## Fe5O6 (Cmc21)
r2SCAN+U with independent particles and r2SCAN+U's gap, where absorption reaches 1 per μm results
remark: by direct transitions alone, 1.32 eV above the indirect gap
optical absorption edge taken at α = 1 μm⁻¹: 1.97 eV

## LiZr2Rh2CuPbSn (R3m), temperature: 600, bands: hse06, carriers: holes, doping: 19
strained cells' levels (r2SCAN, without spin-orbit coupling) results
valence-band deformation potential: 1.3 eV

## Sr2CaGa8(114) surface (Immm, orthorhombic)
r²SCAN results
electron work function: 3.7 eV

## iron titanium trioxide (Pna21, orthorhombic)
r2SCAN+U results
cell volume per atom: 10 Å3/atom
observed: FeTiO3 (R-3): volume 10.53 Å³/atom (diffraction)

## Os2AlSi2 (I4/mmm)
vdW-DF-cx results
E_form: -0.4 eV/atom

## TlRh5S8 (P-1, triclinic), temperature: 300
r²SCAN results
κph ∥ c (300 K, BTE, r2SCAN): 1.27 W/(m·K)

## Ca2AgNi2V3O12 (P21/c, monoclinic)
r2SCAN+U results
cell volume per atom: 12 Å3/atom

## LiPd2Ga(10-16) surface (P63/mmc, hexagonal)
r²SCAN results
E_surf: 1.0 J m-2

## HgGa2SiSb4 (I-42m, tetragonal)
HSE results
calculated minimum vertical gap between the valence and conduction bands: 0.36 eV

## Cu2ZnGeTe4(110) surface (I-42m, tetragonal)
r²SCAN results
E_surf: 0.4 J m-2

## NaRhGeO4 (P21/m, monoclinic), temperature: 300
Boltzmann equation in PET-MAD, on a structure that the potential relaxed and DFT didn't results
off-diagonal fraction κOD/κL at 300 K (phonon Boltzmann transport, MLFF): 3.91 %
proportion of heat-carrying phonon scattering due to 4-phonon interactions at 300 K (Peierls-Boltzmann equation, machine-learning force field): 9.2 %
phonon mean-free-path at a normalised accumulated thermal conductivity of 0.5 at 300 K (Peierls–Boltzmann equation, ML interatomic potential): 26.0 nm
MLIP lattice thermal conductivity in the a direction at 300 K from the phonon BTE: 17.75 W/(m·K)
MLIP-BTE κl ∥ b at 300 K: 12.97 W/(m·K)
κph ∥ c (300 K, BTE, ML potential): 3.58 W/(m·K)

## Ba2CuO3 (Cmcm, orthorhombic)
r2SCAN+U with independent particles and r2SCAN+U's gap, where absorption reaches 1 per μm results
optical absorption edge taken at α = 1 μm⁻¹: 1.60 eV

## Ag7TlSe (P4/nmm)
r2SCAN+rVV10 results
density: 9.83 g/cc
energy relative to competing phases: 11 meV per atom
cohesive energy: 3.12 eV/atom
density of states at the Fermi level: 0.22 per eV per atom

## Li2CuTaTe4 (P-42m, tetragonal)
r²SCAN results
cell volume per atom: 32 Å3/atom

## RhBO3(21-30) surface (P63/m, hexagonal)
r²SCAN results
remark: may be polar
E_surf: 1.4 J m-2

## GaVO4 (Pc)
r2SCAN, of the electrons alone, at long wavelengths results
optical anisotropy Δn: 0.013
refractive index n: 1.682

## HfZr2N4 (Fd-3m)
TASK results
calculated bandgap energy: 1.6 eV

## Sr15LaBi12Br4 (Im-3m, cubic)
phonons alone in r2SCAN, at 300 K results
electron mean free path λ at 300 K (r2SCAN): 6.4 nm

## GaRh3O6 (R3, rhombohedral), temperature: 900, bands: hse06, carriers: electrons, doping: 19
perturbation theory (r2SCAN) results
high-frequency dielectric constant used as input to AMSET: 10.1

## NaYVWO6 (P21)
r2SCAN+U results
cell volume per atom: 11 Å3/atom

## LuBi3O6 (Ia-3)
an independent-particle absorption spectrum (r2SCAN, shifted to HSE06's gap) results
calculated optical absorption edge minus bandgap: 0.07 eV
birefringence at a wavelength of 589 nm: 0.000
refractive index at a wavelength of 589 nm: 2.48

## W6Mo(10-10) surface (R-3m, rhombohedral)
r2SCAN+D4 results
electron work function: 4.3 eV

## monoclinic copper monoxide (C2/c, monoclinic), double counting: following, kelvin: 600
r2SCAN+DMFT at 600 K results
relative DMFT spectral weight of the magnetic ions at the poorer gap edge (taken as 0 for no gap or a gap set by a wide band): 47 %

## carborundum (R-3m, rhombohedral)
r²SCAN results
E_form: 0.5 eV/atom
observed: SiC (β, cubic, F-43m): formation enthalpy -65.3 kJ/mol (298 K)